Crystal; Space group; Case; Functional; Result; experimental value
CoGeNiSi; P21/m; -; DFT (PBEsol); "unit-cell edge length a 5.191 Å; unit-cell parameter b 3.238 Å; cell parameter along the c axis 5.850 Å; crystallographic density Dx 7.374 g cm⁻³; mean nearest-neighbour distance 2.279 Å; angle between the a and c axes of the conventional cell 90.37 °"; -
Zn2SSe; R3m; -; DFT (PBE); "unit-cell edge length a 3.947 Å; cell parameter along the c axis 19.36 Å; crystallographic density Dx 4.611 g cm⁻³; mean nearest-neighbour distance 2.387 Å; smallest interatomic separation 2.353 Å"; -
barium nitride Ba3N; P63/mcm; La substituting for Ba (La(Ba)), substitution level 1/18; DFT (PBEsol); "unit-cell edge length a 7.497 Å; cell parameter along the c axis 6.878 Å; avg. dopant–NN distance (2 neighbors) 2.267 Å; relative change in volume per atom -1.690 %"; -
Sc3Cd; P63/mmc; -; DFT (PBE); "unit-cell edge length a 6.420 Å; cell parameter along the c axis 5.187 Å; crystallographic density Dx 4.435 g cm⁻³; mean nearest-neighbour distance 3.168 Å; smallest interatomic separation 3.167 Å"; -
intermetallic CoNiCu2; P4mm; Au substituting for Cu (Au(Cu)) (next to 8 Cu and 4 Ni), biaxial ε∥ = -3.6% on (001), doping level 1/18; DFT-LDA; "unit-cell edge length a 2.359 Å; cell parameter along the c axis 7.392 Å; avg. dopant–NN distance (12 neighbors) 2.516 Å; relative change in volume per atom 1.284 %"; -
AsSiTa; P4/nmm; -; DFT (PBE); "unit-cell edge length a 3.516 Å; cell parameter along the c axis 7.935 Å"; a = 3.499, c = 7.857 Å (diffraction)
W2MoCrN4; Cm; -; DFT (PBEsol); "unit-cell edge length a 7.399 Å; unit-cell parameter b 2.828 Å; cell parameter along the c axis 7.387 Å"; -
BiSbSnTe4; R3m; -; rev-vdW-DF2; "unit-cell edge length a 4.404 Å; cell parameter along the c axis 41.69 Å"; -
Hf2ZrTaSe8; P2/m; Sn substituting for Hf (site 2 of 2), 1 in 4; PBE+D3(BJ); "unit-cell edge length a 6.372 Å; unit-cell parameter b 3.672 Å; cell parameter along the c axis 12.12 Å; avg. dopant–NN distance (6 neighbors) 2.716 Å; relative change in volume per atom 1.668 %"; -
tantalum niobium antimonide TaNbSb2; Imm2; -; DFT (PBEsol); "unit-cell edge length a 3.687 Å; unit-cell parameter b 3.711 Å; cell parameter along the c axis 12.09 Å"; -
bismuth niobium chloride BiNbCl8; P2; -; PBE+D3(BJ); "unit-cell edge length a 6.204 Å; unit-cell parameter b 7.595 Å; cell parameter along the c axis 6.464 Å; crystallographic density Dx 3.378 g cm⁻³; mean nearest-neighbour distance 2.399 Å; average distance from Bi to its 6 nearest neighbors 2.775 Å"; -
delafossite AlCuO2; R-3m; Zn substituting for Cu (Zn(Cu)), substitution level 1/7; r2SCAN meta-GGA; "unit-cell edge length a 2.843 Å; cell parameter along the c axis 17.15 Å; avg. dopant–NN distance (2 neighbors) 1.993 Å; relative change in volume per atom 1.011 %"; -
scandium indium aluminum nitride Sc2InAlN4; P2/m; Mn substituting for Sc (Mn(Sc)) (site 1 of 2), -0.5% biaxial strain in the (001) plane (indexed on the ordered cell), 1 in 8; DFT-LDA; "unit-cell edge length a 5.281 Å; unit-cell parameter b 3.118 Å; cell parameter along the c axis 5.355 Å; avg. dopant–NN distance (6 neighbors) 2.062 Å; relative change in volume per atom -1.149 %"; -
MgAl2S2Se2; I41md; -; DFT (PBEsol); "unit-cell edge length a 7.368 Å; cell parameter along the c axis 10.47 Å"; -
body-centered cubic Nb; -; substitutional W dopant (W(Nb)), substitution level 1/32; DFT (PBEsol); "unit-cell edge length a 3.268 Å; avg. dopant–NN distance (8 neighbors) 2.799 Å; relative change in volume per atom -0.394 %"; -
intermetallic LiZn; Pm-3m; -; DFT (PBEsol); "unit-cell edge length a 3.040 Å; crystallographic density Dx 4.276 g cm⁻³; mean nearest-neighbour distance 2.632 Å; smallest interatomic separation 2.632 Å"; -
Al3As2Sb; P3m1; -; DFT (PBEsol); "unit-cell edge length a 4.127 Å; cell parameter along the c axis 10.13 Å"; -
IrCo2Pt; I-4m2; -; DFT (PBEsol); "unit-cell edge length a 3.674 Å; cell parameter along the c axis 7.448 Å; crystallographic density Dx 16.69 g cm⁻³; mean nearest-neighbour distance 2.598 Å; smallest interatomic separation 2.598 Å"; -
indium aluminum nitride In5AlN6; R3; Se substituting for N (Se(N)) (site 3 of 4), substitution level 1/12; DFT (PBE); "unit-cell edge length a 6.163 Å; cell parameter along the c axis 17.56 Å; avg. dopant–NN distance (4 neighbors) 2.588 Å; relative change in volume per atom 6.840 %"; -
MnRh2O4; I41/amd; -; r2SCAN meta-GGA; "unit-cell edge length a 6.097 Å; cell parameter along the c axis 8.612 Å"; -
titanium gallium aluminum carbide Ti4GaAlC2; P-6m2; Si substituting for C (Si(C)), substitution level 1/8; DFT (PBEsol); "unit-cell edge length a 3.089 Å; cell parameter along the c axis 13.50 Å; avg. dopant–NN distance (6 neighbors) 2.304 Å; relative change in volume per atom 3.363 %"; -
cobalt molybdenum germanide CoMoGe2; P21; -; DFT (PBEsol); "unit-cell edge length a 4.822 Å; unit-cell parameter b 4.722 Å; cell parameter along the c axis 4.846 Å; crystallographic density Dx 9.034 g cm⁻³; mean nearest-neighbour distance 2.412 Å; angle between the a and c axes of the conventional cell 90.26 °"; -
indium aluminum oxide InAlO3; C2/m; -; DFT (PBEsol); "unit-cell edge length a 12.84 Å; unit-cell parameter b 3.175 Å; cell parameter along the c axis 5.927 Å; crystallographic density Dx 5.318 g cm⁻³; mean nearest-neighbour distance 1.848 Å; angle between the a and c axes of the conventional cell 101.2 °"; -
gallium aluminum nitride Ga3AlN4; P3m1; Se substituting for N (Se(N)) (site 1 of 4), substitution level 1/16; DFT (PBEsol); "unit-cell edge length a 3.214 Å; cell parameter along the c axis 10.51 Å; avg. dopant–NN distance (4 neighbors) 2.333 Å; relative change in volume per atom 5.496 %"; -